First-principles data

| crystal | space group | case | experimental value | method | cell volume per atom [Å^3/atom] |
|---|---|---|---|---|---|
| SiC | P3m1 | - | SiC (R3m): volume 10.36 Å³/atom (diffraction) | r²SCAN | 10 |
| monoclinic CdMg₂ZnO₄ | Pm | - | - | GGA-PBEsol | 13 |
| LiPd2Sn2 | P4/nmm | - | - | SevenNet-0 (machine-learned potential) | 22 |
| KCrSe2 | R-3m | - | - | GGA-PBE | 24 |
| ZrNbO4 | P21/m | - | - | SevenNet-l3i5 (machine-learned potential) | 11 |
| InAuSb2 | P3m1 | - | - | r2SCAN+D3(BJ) | 31 |
| polar orthorhombic hafnia | Pca2₁ | -3.6% (001) biaxial strain | unstrained HfO2 (P21/c): volume 11.53 Å³/atom (diffraction) | PET-OMAD-S (machine-learned potential) | 10 |
| WRuIr2O8 | Cmmm | +1% biaxial strain in the (010) plane | - | PET-OMat-S (machine-learned potential) | 11 |
| ZrAgZnC2 | I-4m2 | -0.8% biaxial strain in the (001) plane | - | GGA-PBE | 19 |
| TiTaNbCo9 | P4mm | +2% biaxial strain in the (001) plane | - | GGA-PBE | 12 |
| monoclinic InGaO₃ | C2/m | - | InGaO3 (P63/mmc): volume 11.42 Å³/atom (diffraction) | MACE-MPA-0 (machine-learned potential) | 12 |
| TiMo3Se8 | P-6m2 | - | - | rVV10 | 22 |
| monoclinic BaSrSi₄ | P2/m | -0.75% (010) biaxial strain | - | PET-MAD-S 1.6 (machine-learned potential) | 24 |
| tetragonal Pb₂HfZrO₆ | P4/mmm | - | - | SevenNet-0 (machine-learned potential) | 15 |
| tetragonal In₂GaP₃ | I4̄m2 | - | - | GGA-PBEsol | 24 |
| GeSi2 | C2/m | -1.5% biaxial strain in the (001) plane | - | Tersoff (force field) | 20 |